Benchmark for Y2Ti2O5S2 (I4/mmm)

Band gap
- calculated, GW (G0W0 from r²SCAN): 2.59 eV
- calculated, DD-RSH-CAM with spin-orbit coupling: 2.63 eV
- calculated, HISS: 2.49 eV
- calculated, PBE: 0.80 eV
- calculated, G0W0 with spin-orbit coupling: 2.56 eV
- calculated, HSE06 with spin-orbit coupling: 1.90 eV
- calculated, r²SCAN: 1.14 eV
- calculated, HSEsol: 1.75 eV
- calculated, LDA: 0.57 eV
- calculated, r²SCAN+rVV10: 1.14 eV
- calculated, EV93: 1.13 eV
- calculated, HSE06: 1.97 eV
- calculated, PBEsol: 0.67 eV
- expt.: 1.9 eV

Lattice constant a
- calculated, PBEsol: 3.755 Å
- calculated, HSE06: 3.756 Å
- expt.: 3.77 Å (powder diffraction)
- expt.: 3.777 Å (powder X-ray diffraction)

Lattice constant c
- calculated, PBEsol: 22.69 Å
- calculated, HSE06: 22.88 Å
- expt.: 22.806 Å (powder diffraction)